How well do first-principles methods describe NaNd2RuO6 (P21/c)?

Volume. Calculations give 12.89 Å³/atom with DFT-r2SCAN. In the lab it is 12.79 Å³/atom (diffraction).